| formula | symmetry | functional | atomic volume [Å³/atom] | experiment |
|---|---|---|---|---|
| Na2Se | P-62m, hexagonal | r2SCAN+rVV10 | 23 | Na2Se (Fm-3m): volume 26.31 Å³/atom (diffraction) |
| ThI3F | C2/m, monoclinic | rev-vdW-DF2 | 36 | - |
| Rb2ZrBr4Cl2 | I4/mmm, tetragonal | r2SCAN+rVV10 | 32 | - |
| alpha-PbO | P4/nmm, tetragonal | HSE06+D3 | 19 | volume 19.67 Å³/atom (182 K, diffraction) |